* 1T-HfS2: B3LYP calculated min. direct gap 3.144 eV
* SrTiN2 in P4/nmm, tetragonal, under 5 GPa pressure: hybrid DFT (HSE06) calculated min. direct gap 1.813 eV; vs experiment: SrTiN2 (P4/nmm) at ambient pressure: band gap 1.63 eV (polycrystal, optical absorption edge)
* Mg4SnSiO8 in P2/m: DFT (PBEsol) calculated min. direct gap 3.283 eV
* ScAl3O6 in R3, rhombohedral: HSE03 calculated min. direct gap 6.902 eV
* NaSrIn3P4 in P-43m, cubic: HSE06@PBE calculated min. direct gap 0.949 eV
* Zn4SSe2Te in Pm, monoclinic: PBE+rVV10L calculated min. direct gap 0.947 eV
* spinel Sn3N4 in Fd-3m, cubic: PBE+D3(BJ) calculated min. direct gap 0.229 eV; vs experiment: band gap 1.55 eV (γ, spinel)
* InGa3Se4 in P3m1, trigonal, uniaxial strain ε = +0.75% along [11-20]: PBE+D3 calculated min. direct gap 0.447 eV